First-principles data

Q: What does DFT-r2SCAN give for VDy₂AsO₈ (I-4m2, #119) (1 + 1 superlattice)?
A: The volume is 13.2 Å³/atom.

Task: estimate the DFT-r2SCAN result for SnInPt₂Ba₂Ge₄ (P4mm, #99) (2 + 2 superlattice).
Answer: volume 23.5 Å³/atom

Task: estimate the DFT-PBEsol result for CsKBa2Sb2 (P-3m1) (1 + 1 superlattice).
Answer: volume 38.8 Å³/atom

Task: estimate the DFT-r2SCAN result for SnTi₆GeN₂ (Amm2, #38) (1 + 1 superlattice).
Answer: volume 14.1 Å³/atom

Task: estimate the DFT-HSE06 result for NbW3 (Immm).
Answer: volume 16.2 Å³/atom

Task: estimate the DFT-HSE06 result for SnSr₆SiO₂ (P4/mmm, #123) (1 + 1 superlattice).
Answer: volume 26.4 Å³/atom

Task: estimate the SevenNet-l3i5 (machine-learned potential) result for MnCuCo4Sn2 (P4/mmm) (1 + 1 superlattice).
Answer: volume 13.3 Å³/atom

Task: estimate the DFT-PBEsol result for AlInCu₂S₂TeSe (P1, #1) (3 + 3 superlattice).
Answer: volume 22.1 Å³/atom

Task: estimate the DFT-r2SCAN result for ZnMgC (F-43m, #216) (1 + 1 superlattice).
Answer: volume 12.0 Å³/atom

Task: estimate the DFT-r2SCAN result for AlPdCaSi (R3m, #160).
Answer: volume 20.5 Å³/atom

Task: estimate the DFT-PBEsol result for Mo₂VNbB₄ (Amm2, #38).
Answer: volume 10.1 Å³/atom

Q: What does MACE-MPA-0 (machine-learned potential) give for A15 Ta₃Sb?
A: The volume is 18.5 Å³/atom.
Experimentally, Ta3Sb (Pm-3n) has a volume of 18.24 Å³/atom (diffraction).